{"compound": "PtS2", "space_group": "R-3m", "method": "PBEsol, with HSE06's band energies", "electron mobility weighted by the density-of-states effective mass to the power 3/2 [cm²/(V s)]": 430, "electron mobility along the c axis of a tetragonal, trigonal or hexagonal crystal [cm²/(V s)]": 130}
{"compound": "SrAs2O6", "space_group": "P-31m", "system": "temperature: 300", "method": "Boltzmann equation in the hybrid HSE06", "mean phonon thermal conductivity at 300 K from Boltzmann transport with the HSE06 hybrid functional [W/m·K]": 13.86, "lattice contribution to the thermal conductivity at 300 K, minimized over direction (Boltzmann equation, HSE06 hybrid functional) [W/m·K]": 6.68, "κ_ph anisotropy ratio (max/min, 300 K, HSE06-BTE)": 2.61, "average phonon linewidth as a percentage of frequency at 300 K from a BTE calculation at the HSE06 level [%]": 0.90, "coherence fraction κ_C/κ_L at 300 K (HSE06, BTE) [%]": 1.76}
{"compound": "PbK2O3", "space_group": "P63/mcm", "method": "r²SCAN", "mean atomic volume [A^3/atom]": 16.2, "measured": "volume 15.87 Å³/atom (diffraction)"}
{"compound": "Rh2BaB2", "space_group": "I4/mmm", "method": "r²SCAN", "rigidity modulus [GPa]": 55, "E [GPa]": 139}
{"compound": "NaGdGeO4", "space_group": "Pnma", "method": "r²SCAN", "κ-weighted median phonon MFP (r2SCAN, BTE, 300 K) [nm]": 31.1, "four-phonon scattering fraction for heat-carrying modes at 300 K from the Boltzmann transport equation with r2SCAN [%]": 5.1}
{"compound": "AgCu2(O2)(SO4)2", "space_group": "P-1", "method": "r2SCAN+U", "rigidity modulus [GPa]": 22, "E [GPa]": 54}
{"compound": "MgHgZn2O4", "space_group": "I-42m", "method": "r²SCAN", "heat of formation [eV/atom]": -1.57}
{"compound": "chalcopyrite SnCdSb2", "method": "r2SCAN with spin-orbit coupling", "signed inversion gap at the r2SCAN level (positive if normal, negative if inverted) [eV]": -0.32}
{"compound": "Te3Se", "space_group": "C2/m", "method": "rev-vdW-DF2", "mass per unit volume [g/cm³]": 6.46, "E_compound − E_competing phases [meV atom⁻¹]": 56, "DOS at E_F [per eV per atom]": 0.54}
{"compound": "BiSc2Dy", "space_group": "Cmcm", "method": "r²SCAN", "mass per unit volume [g/cm³]": 7.24, "E_compound − E_competing phases [meV atom⁻¹]": 8, "DOS at E_F [per eV per atom]": 0.57}
{"compound": "TmMn6Ga2Sn4", "space_group": "P6/mmm", "method": "r2SCAN+DMFT at 600 K with a fixed double counting, paramagnetic, with an assumed rate for phonons", "ρ_DMFT(600 K) [μΩ cm]": 235, "Seebeck coefficient S of the paramagnetic phase at T = 600 K from DMFT [μV/K]": -2}
{"compound": "ScSrIO6", "space_group": "P-31c", "method": "r²SCAN", "mean atomic volume [A^3/atom]": 14.5}
{"compound": "Sn2Sr3O7", "space_group": "Cmcm", "method": "r2SCANh, of the electrons alone, at long wavelengths", "birefringence Δn": 0.018, "refraction index": 1.897}
{"compound": "WThB4", "space_group": "Cmmm", "system": "(010) surface", "method": "r²SCAN", "work function Φ [eV]": 3.06}
{"compound": "W3B2", "space_group": "I41/amd", "system": "spin-orbit: if heavy", "method": "Eliashberg theory (on r2SCAN's linear response, with PBEsol's spin-orbit correction)", "isotropic Eliashberg T_c (r2SCAN, SOC-corrected where applicable) [K]": 8.8, "anisotropic Eliashberg Tc with the r2SCAN functional (incl. SOC correction, if any) [K]": 9.3, "λ_ep": 0.84, "logarithmically averaged phonon energy ħω_log [meV]": 19.1, "linear specific heat coefficient γ_el (r2SCAN, incl. any SOC correction) [mJ/(mol K²)]": 10.85, "clean-limit λ_L (r2SCAN, SOC-corrected where applicable) [nm]": 45}
{"compound": "YLaTe3", "space_group": "Cmcm", "method": "r²SCAN", "magnetic moment per atom [Bohr magnetons per atom]": 0.00}